tetragonal Hg4S3Te (I-42m, #121), biaxial ε∥ = -1.2%, (001) plane by PET-MAD-S 1.6 (machine-learned potential) => strain energy Es 0.922 meV/atom, mean in-plane stress σ∥ (positive = tensile) -0.421 GPa
monoclinic Ta3VO10 (Pm, #6) by LAK => calculated bandgap energy 1.86 eV
cubic Cs2AgYCl6 (Fm-3m, #225), biaxial ε∥ = +2%, (001) plane by SevenNet-l3i5 (machine-learned potential) => strain energy Es 1.941 meV/atom, mean in-plane stress σ∥ (positive = tensile) 0.448 GPa
orthorhombic SrCr2Ta2O9 (Aea2, #41) by PBE+U => max. atomic spin moment ms 2.990 μ_B
BiSbTe3, freestanding sheet, -1.5% in-plane uniaxial strain perpendicular to the shortest lattice vector by GGA-PBEsol => electron affinity (EA) 4.31 eV
monoclinic HfTiS4 (P2/m, #10), +2.25% shear, axes [010] and [001] by PBE+D3(BJ) => lowest q = 0 optical phonon frequency ν_opt (minus sign if imaginary) -80.42 cm^-1
rhombohedral SrFe2P2O8 (R-3, #148) by PBE+U => total magnetic moment per atom 0.61 Bohr magnetons per atom
Ga3Al3P4As2 (Pmm2), -1% uniaxial strain along [010] by r²SCAN => calculated bandgap energy 1.62 eV
orthorhombic Cd3HgS2Se2 (Pmm2, #25) by B3LYP => calculated bandgap energy 1.53 eV
cubic AgCuCoSn (F-43m, #216), at 7.5 gigapascals by WC => density of states within about 0.2 eV of the Fermi energy 0.690 states/eV per atom, Fermi-surface average of vF 4.805 10⁵ m/s, spin polarization P close to the Fermi level -9.16 %
trigonal Zr2SSe3 (P-3m1, #164), P-3m1-ordered, unlike-pair fraction 12% by PET-OMat-S (machine-learned potential) (remark: doubtful: it includes the strain energy of another functional's geometry) => configurational energy (P3m1 ordering taken as zero) -0.562 meV/atom
trigonal Hg2ZnTe3 (P3m1, #156) by AM05 (remark: doubtful: the k-mesh, or the interpolation on it, may be too coarse) => Hill-averaged shear modulus GH 13.72 GPa, E_Hill 36.91 GPa, elastic stiffness c11 58.76 GPa, elastic stiffness c12 31.56 GPa, elastic stiffness c13 26.73 GPa, elastic stiffness c33 70.59 GPa
rhombohedral Hg5STe4 (R3m, #160) by MACE-MPA-0 (machine-learned potential) => atomic volume 35.1 Å^3/atom
orthorhombic Sn2CuO3 (Cmm2, #35) by r²SCAN => ρ_calc 5.618 g cm⁻³, mean NN distance 2.029 Å, unit cell dimension a 5.379 Å, unit-cell edge length b 16.13 Å, lattice parameter c 4.755 Å, average distance from the Cu site to its 4 nearest neighbors 1.940 Å
CuFCl (F-43m) by r²SCAN => atomic volume 14.3 Å^3/atom
cubic potassium tantalate (Pm-3m, #221) by GGA-PBEsol => atomic volume 12.7 Å^3/atom [expt.: volume = 12.69 Å³/atom (298 K, diffraction)]
monoclinic In2AlN2As (Pm, #6), biaxial ε∥ = -0.8%, (010) plane by r²SCAN => density of states within about 0.4 eV of the Fermi energy 0.081 states/eV per atom
orthorhombic SnSi2Ge3 (C222, #21), biaxial ε∥ = -2%, (001) plane by GGA-PBE => calculated smallest direct gap 0.266 eV
Ti5SSe5Te4 (P3m1) by PBE+D3(BJ) => atomic volume 22.3 Å^3/atom
In2AlP2As (I-4m2) by GGA-PBE => atomic volume 25.2 Å^3/atom
hexagonal GeSb4Te7 (P-3m1) by GGA-PBE (remark: doubtful: it includes the strain energy of another functional's geometry) => heat of formation -0.12 eV/atom [expt.: formation enthalpy = -135.32 kJ/mol (layered tetradymite-like, 298 K, silver-saturated, extrapolated from 455-505 K, EMF of galvanic cells)]
monoclinic SbGaSe2Te (Cm, #8), biaxial ε∥ = -0.5%, (100) plane by PBE+D3(BJ) => distance from Se to its farthest first-shell neighbor 2.930 Å, strain perpendicular to the (100) plane 0.578 %
thiospinel CuFeCr4S8 by GGA-PBE (remark: not the ground state) => density of states within about 0.4 eV of the Fermi energy 0.531 states/eV per atom, spin polarization P close to the Fermi level 9.40 %, max. atomic spin moment ms 2.967 μ_B [expt.: ordered moment = 3.06 μB (powder, for Fe, neutron diffraction)]
monoclinic calcium zirconate (Cm, #8) by MACE-MPA-0 (machine-learned potential) (remark: without LO-TO splitting) => maximum zone-center phonon frequency (no LO-TO splitting) 697 cm^-1
TaMoSe4, freestanding sheet, -2% in-plane uniaxial strain perpendicular to the shortest lattice vector by DFT-LDA => calculated bandgap energy 0.00 eV
Ga2InBi3 (P-3m1) by GGA-PBEsol => atomic volume 26.4 Å^3/atom
CdTiCl6, freestanding sheet, strained +1.6% along both in-plane axes by HSE => IP 8.76 eV
W (Im-3m) by GGA-PBEsol => B0 327 GPa [expt.: bulk modulus = 311 GPa (bcc)]
rhombohedral AgYF2I2 (R3m, #160) by SevenNet-l3i5+D3(BJ) (machine-learned potential) => lowest q = 0 optical phonon frequency ν_opt (minus sign if imaginary) -58.48 cm^-1
rhombohedral K4BeP2 (R-3m, #166) by GGA-PBE => ρ_calc 1.648 g cm⁻³, mean NN distance 2.750 Å, unit cell dimension a 5.603 Å, lattice parameter c 25.28 Å, average distance from the Be site to its 2 nearest neighbors 1.996 Å [expt.: a = 5.588, c = 25.132 Å]
In2SeS (P-6m2) by DFT-LDA (remark: doubtful: it includes the strain energy of another functional's geometry) => heat of formation -0.52 eV/atom
NaI (Fm-3m), at 1 GPa by GW (G0W0 from PBE) => calculated bandgap energy 5.73 eV [expt.: NaI (Fm-3m) at ambient pressure: band gap = 5.9 eV (300 K, Tl-activated scintillator)]